Formula & Symmetry & Case & observed & Functional & Remark & Result \\
\hline
MgO2 (magnesium peroxide) & Pa-3, no. 205 & Mg-site Be, site fraction 1/16 & - & DFT-r2SCAN & - & substitution energy 1.69 eV \\
K10PdPtAg2O4 & I4/mmm, no. 139 & - & - & DFT-PBEsol & - & energy of mixing ΔE_mix (reference states: K5PtAgO2 and K5PdAgO2, both in space group P4/mmm) -0.281 meV atom⁻¹ \\
In3N2P & P1 & Ge substituting for N (site 3 of 4), 1 in 8 & - & WC & doubtful & total magnetization of the cell 0.152 μB; maximum local spin moment 0.063 μB \\
Ba3BiO & Pm-3m & Ge substituting for Bi, 1 in 8 & - & DFT (LDA) & doubtful & DOS within ~0.4 eV of E_F 0.575 states/eV per atom \\
Ti2CF2 & - & neutral Ti vacancy in a sheet, 45-atom cell & - & DFT-HSE06 & doubtful & vacuum work function 5.15 eV \\
ScCo2 & P63/mmc, no. 194 & - & ScCo2 (Fd-3m): formation enthalpy = -97.5 kJ/mol (give or take 0.022, by direct synthesis calorimetry) & DFT-r2SCAN & - & ΔE_f -0.30 eV/atom \\
TiTaO4(0 0 1) slab & P2/c, no. 13 & t_film = 10.0 Å & - & v2-sregTM & - & VBM depth below vacuum 3.77 eV \\
Ge3Si2C(11-20) slab & P3m1, no. 156 & t_film = 3.7 Å & - & DFT-HSE06 & - & electron affinity χ 4.13 eV \\
LaSc2Ga2(1 0 0) slab & I4/mmm, no. 139 & t_film = 8.8 Å & - & r2SCAN+SOC & - & DOS within ~0.2 eV of E_F 1.049 states/eV per atom \\
Ni6AuZn5 & P2/m & - & - & DFT-PBEsol & - & DOS within ~0.4 eV of E_F 0.459 states/eV per atom \\
ordered Hg0.2Zn0.8S0.6Se0.4(1 0 0) slab & Imm2, no. 44 & t_film = 7.9 Å & - & PET-OMat-S+D3(BJ) (machine-learned potential) & - & γ_surf 0.53 J/m2 \\
Mg2Sc3Ni2(1 1 0) slab & Cmmm, no. 65 & t_film = 7.2 Å & - & PET-OMat-S (machine-learned potential) & - & γ_surf 1.19 J/m2 \\